Computed values

δ-tungsten mononitride (P-6m2), +3% uniaxial strain along [0001] by optB88-vdW => average volume per atom 10 Å3/atom; vs measured: unstrained WN (P-6m2): volume = 10.23 Å³/atom (diffraction)
Fe6CoGe (P4/mmm) by DFT (LDA) => magnetic moment 1.8 μ_B/atom
D022 niobium trialuminide (I4/mmm) by PET-OMAD-S (machine-learned potential) => average volume per atom 16 Å3/atom
Te2Se (P-3m1) by PET-MAD-S 1.6 (machine-learned potential) (remark: doubtful: it includes the strain energy of another functional's geometry) => ΔHf 0.1 eV atom⁻¹